According to r2SCAN, hexagonal GaTi₄C₂P (P6̄m2) has a phonon-limited resistivity at 300 K of 25.6 μΩ cm.

According to PET-OMat-S (machine-learned potential), triclinic AgCu₃Si₂Se₆ (P1) has a shear modulus (Hill average) of 22.97 GPa, a Young's modulus (Hill average) of 61.02 GPa, a highest zone-centre vibration of the computed cell of 422.5 cm⁻¹, an energy of mixing from Cu2SiSe3 and Ag2SiSe3 in the Cmc21 structure of 7.133 meV/atom, a Poisson's ratio (Hill average) of 0.328 and a longitudinal speed of sound in a polycrystal of 4.176 km/s.

At the LDA level, Ca2AuBi (Fm-3m) (remark: without LO-TO splitting) shows a top optical phonon of 181 cm-1.

According to PBEsol, BeZnSe2 (R-3m) has a volume of 16.3 Å³/atom.

According to PBEsol, triclinic ordered HgAs₀.₂₅P₁.₇₅ (P1) (remark: doubtful) has a hole mass (harmonic mean over directions) of 0.442 m_e.

At the r²SCAN+rVV10 level, trigonal SnZrSe₃Te (P3m1) (constrained to the ZrPtSe₃Te lattice) shows a density of states within about 0.2 eV of the Fermi level of 0.189 states/eV per atom.

According to PBEsol+SOC, cubic CuFeHf₂ (Fm3̄m) has a net moment of 0.09 μB/atom.

According to AM05, HgZnSe2 (R3m) has a calculated band gap of 0.00 eV.

At the HSE06 level, BaMg3La2 (P4/mmm) (-1.5% uniaxial strain along [110]) shows a volume of 34.5 Å³/atom.

At the HSE12s+SOC level, Mg3Ir2RhAl3 (P-62m) shows a density of states within about 0.2 eV of the Fermi level of 0.313 states/eV per atom.

At the HSE06 level, CsScC2S6 (R-3) (on the lattice of CsAlC2S6) shows a calculated band gap of 1.95 eV.

According to r²SCAN+rVV10, GaSb3STe5 (R3m) (remark: without LO-TO splitting) has a top optical phonon of 220 cm-1.

As measured, CS14 (rhombohedral, R-3m) at ambient pressure has a = 10.668, c = 11.551 Å (single crystal, X-ray diffraction). At the HSE06+D3 level, rhombohedral CS₁₄ (R3̄m) (under 1.5 GPa) shows a lattice constant a of 10.54 Å, a lattice constant c of 11.21 Å, a density of 2.128 g/cm³, a mean distance to the nearest neighbour of 1.934 Å, a shortest distance from S to its first shell of neighbours of 1.541 Å and a longest distance from S to its first shell of neighbours of 2.033 Å.

According to PBEsol, Sr2LaRu3O9 (P-3m1) has a net moment of 0.27 μB/atom.

At the HSE06 level, In3AlPNSb2 (Pm) shows a calculated band gap of 0.00 eV.

At the PBEsol level, tetragonal GaHfCo₂ (P4/mmm) shows a volume of 13.2 Å³/atom.

At the PBEsol level, rhombohedral SnLiAs (R3̄m) shows an energy of formation of -0.38 eV/atom.

According to optPBE-vdW, rhombohedral CdMnSe₂ (R3̄m) has an energy of formation of -0.33 eV/atom.

According to HSE06, tetragonal AlBN₂ (P4̄m2) has a calculated smallest direct gap of 4.399 eV.

According to PBEsol, tetragonal Au₃Sc₂Ca (P4/mmm) has a phonon-limited resistivity at 300 K of 24.6 μΩ cm.

According to HSE06+D3, rhombohedral hafnium(IV) sulfide (R3̄m) (under 1 GPa) has a change in volume of -3.942 %.

At the HSE06 level, rhombohedral MoV₂TaO₆ (R3) (under 7.5 GPa) (remark: doubtful) shows a net moment of 0.30 μB/atom.

When unstrained CdTe (F-43m) is measured, the volume is 34.01 Å³/atom (diffraction). At the r2SCAN level, sphalerite-type cadmium(II) telluride (uniaxial [111] strain of +0.5%) shows a volume of 35.3 Å³/atom.

At the PET-OMAD-S (machine-learned potential) level, rhombohedral ordered Cd₀.₅Mg₀.₅Se₀.₂₅Te₀.₇₅ (R3m) shows an energy of formation of -0.64 eV/atom.

At the PET-OMAD-S (machine-learned potential) level, hexagonal RuTiNbC (P6̄m2) shows a shear modulus (Hill average) of 71.19 GPa, a Young's modulus (Hill average) of 193.2 GPa, an elastic constant C11 of 366.4 GPa, an elastic constant C12 of 140.3 GPa, an elastic constant C13 of 152.2 GPa and an elastic constant C33 of 413.4 GPa.

According to PBEsol, monoclinic zirconium disulphide (P2₁/m) has a calculated smallest direct gap of 1.059 eV.

According to HSE06+D3(BJ), trigonal Mo₃TiS₄Te₄ (P3m1) (uniaxial [112̄0] strain of -1%) has a volume of 19.9 Å³/atom.

According to PBEsol, tetragonal Zn₃La₂Sr (P4/mmm) has a resistivity times mean free path, ρλ (in the basal plane) of 16.53 10⁻¹⁶ Ω m², a resistivity times mean free path, ρλ (along c) of 24.38 10⁻¹⁶ Ω m², a Poisson's ratio (Hill average) of 0.253, a longitudinal speed of sound in a polycrystal of 3.588 km/s, a transverse speed of sound in a polycrystal of 2.064 km/s and an elastic Debye temperature of 230.2 K.

At the r2SCAN level, Pb2SeTe (R3m) shows a volume of 41.9 Å³/atom.

According to r²SCAN+D3(BJ), trigonal ordered MgS₀.₂₅Te₀.₇₅ (P3m1) has an energy of formation of -1.16 eV/atom.

According to PET-OMat-S (machine-learned potential), CSi7 (Cm) has a volume of 17.5 Å³/atom.

Experimentally, unstrained AgPt3 (Pm-3m) has a volume of 14.83 Å³/atom (diffraction). According to LAK, L12 AgPt₃ (Pm3̄m) (uniaxial [001] strain of -1.6%) has a volume of 16.6 Å³/atom.